First-principles data

## 3C-SiC, +1.5% biaxial strain in the (111) plane
GAM results
volume: 10.5 Å^3/atom
lab value: unstrained SiC (F-43m): volume = 10.35 Å³/atom (diffraction)